How well do first-principles methods describe tetragonal Rb2TeI6?

### Band gap
| source | value | notes |
|---|---|---|
| r²SCAN | 1.74 eV | calculated |
| GGA-PBE | 1.63 eV | calculated |
| measured | 1.43 eV | optical gap, optical |
| measured | 1.46 eV | optical gap, 300 K, diffuse reflectance |

### Lattice constant a
| source | value | notes |
|---|---|---|
| HSE | 8.197 Å | calculated |
| r²SCAN | 8.1 Å | calculated |
| measured | 8.136 Å | - |

### Lattice constant c
| source | value | notes |
|---|---|---|
| r²SCAN | 12.32 Å | calculated |
| HSE | 12.32 Å | calculated |
| measured | 11.81 Å | - |